C18H12Br2F4N2 (P-1): theory against experiment

### Volume
| source | value | notes |
|---|---|---|
| r2SCAN+rVV10 | 11.3 Å³/atom | calculated |
| expt. | 11.83 Å³/atom | 100 K, diffraction |